Computed values

[HSE06+D3(BJ)] alpha-AuO2F6, pressurized to 3 GPa: calculated electronic band gap = 2.21 eV
[GGA-PBEsol] LiMg (P-6m2): average volume per atom = 21.0 A^3/atom
[r2SCAN meta-GGA] ordered Al0.25In0.75N (P-43m, cubic): Hill-averaged shear modulus G_H = 68.74 GPa, VRH-averaged elastic modulus E = 179.8 GPa, highest phonon frequency at q = 0 for the cell used in the calculation = 647.9 cm-1, mixing energy relative to AlN and InN in the F-43m structure = 38.42 meV/atom, Poisson's ratio (Voigt–Reuss–Hill average) = 0.308, empirical Vickers hardness estimate = 10.38 GPa
[GGA-PBEsol] GeC3 (Imm2, orthorhombic): E_form = 0.66 eV atom⁻¹
[r2SCAN meta-GGA] NaBeAs (P4/nmm) (remark: doubtful): electron effective mass m* = 0.37 m0
[GGA-PBEsol] CdAuCsSe2 (Cmme, orthorhombic), biaxially strained by -1.5% in the (001) plane (remark: without LO-TO splitting): highest Γ-point phonon frequency = 231 cm-1
[r2SCAN meta-GGA] SrZnC2O6 (R-3): calculated min. direct gap = 5.436 eV
[GGA-PBEsol] Co3ScC (Pm-3m, cubic): Poisson's ratio (Voigt–Reuss–Hill average) = 0.300, polycrystalline longitudinal sound velocity = 7.218 km s⁻¹, transverse elastic wave velocity in the polycrystal = 3.861 km s⁻¹, θ_D from elastic constants = 583.7 K
[Stillinger-Weber (force field)] ordered Cd0.5Hg0.5Te (R3m, rhombohedral) (remark: without LO-TO splitting): highest Γ-point phonon frequency = 201 cm-1
[GGA-PBEsol] MgY2Cu (P4mm): θ_D from elastic constants = 255.8 K
[r²SCAN+rVV10] SnAg2Ni2Sb (P4mm, tetragonal): calculated electronic band gap = 0.00 eV
[r2SCAN meta-GGA] cadmium silicon phosphide (CdSiP2) (I-42d, tetragonal), uniaxial strain ε = +0.5% along [100]: lowest optical phonon frequency at Γ (imaginary shown as negative) = 69.44 cm-1
[r2SCAN meta-GGA] CoW (Pmma, orthorhombic): maximum first-shell W–neighbour separation r_max = 2.728 angstrom
[HSE06 hybrid DFT] MnSr2I6 (P-31m, trigonal): calculated electronic band gap = 4.12 eV
[WC] La3ZnIn2 (P4/mmm), +2.25% biaxial strain in the (001) plane: lowest optical phonon frequency at Γ (imaginary shown as negative) = 58.32 cm-1
[r2SCAN meta-GGA] PdCoGe2Si2 (R-3m, rhombohedral): room-temperature resistivity = 23.7 μΩ-cm
[r2SCAN meta-GGA] ScTe (P4/nmm): basal-plane resistivity scaling figure of merit (ρ_0λ) = 14.33 10⁻¹⁶ Ω m², out-of-plane (c-axis) ρλ product = 75.27 10⁻¹⁶ Ω m²
[r2SCAN meta-GGA] InBi2TeSe3Cl (Cm, monoclinic): average high-frequency dielectric constant = 10.19, direction-averaged n(0) = 3.192
[GGA-PBEsol] PtLiRbF6 (P312, trigonal): calculated min. direct gap = 2.812 eV
[SOGGA] lanthanum niobate (LaNbO4) (I41/a, tetragonal), uniaxial strain ε = +1.5% along [001]: average volume per atom = 13.8 A^3/atom; vs measured: unstrained LaNbO4 (C2/c): volume = 13.95 Å³/atom (diffraction)
[r2SCAN meta-GGA] AlCoHf4 (I422, tetragonal): average volume per atom = 18.8 A^3/atom
[r²SCAN+rVV10] Pb2Zn2Se3Te (Cm): E_form = -0.57 eV atom⁻¹
[HSE06 hybrid DFT] Lu2Ga2P2SbAs (P2), on the lattice of In2Ga2P2SbAs: calculated min. direct gap = 1.227 eV
[SCAN] SnPt2AgSr (I-4m2, tetragonal): electronic density of states near the Fermi level (within about 0.2 eV) = 0.432 states/eV per atom